K2Au2SnS4 (P-1): theory against experiment

Volume: calculated: BLYP 37.25 Å³/atom; LAK 28.21 Å³/atom; GGA-PBE 29.47 Å³/atom; vdW-DF-cx 26.64 Å³/atom; vdW-DF2 29.73 Å³/atom; r2SCAN0 27.56 Å³/atom; HSE06 hybrid DFT 29.01 Å³/atom; GGA-PBEsol 26.61 Å³/atom; r2SCAN+rVV10 26.39 Å³/atom; r2SCAN+D3 26.42 Å³/atom; r2SCAN meta-GGA 27.57 Å³/atom; MS2 27.5 Å³/atom; DFT-LDA 24.78 Å³/atom; revPBE 37.53 Å³/atom | measured: 26.85 Å³/atom (diffraction)
Density: calculated: r2SCAN+rVV10 5.02 g/cm³ | measured: 4.941 g/cm³ (triclinic, X-ray density from lattice parameters)
Band gap: calculated: HSE06 hybrid DFT 2.67 eV; BEEF-vdW 1.70 eV; r2SCAN meta-GGA 2.04 eV; DFT-LDA 1.43 eV; GGA-PBE 1.64 eV; revPBE 2.07 eV; DD-RSH-CAM with spin-orbit coupling, on the r2SCAN+rVV10 structure 3.41 eV; HLE17, on the r2SCAN+rVV10 structure 2.11 eV; r2SCAN+rVV10 2.01 eV; GGA-PBEsol 1.57 eV; PBE+D3 1.59 eV; r2SCANh, on the r2SCAN+rVV10 structure 2.65 eV; mTASK, on the r2SCAN+rVV10 structure 2.96 eV; CAM-B3LYP, on the r2SCAN+rVV10 structure 5.37 eV | measured: 2.78 eV; 2.75 eV (triclinic)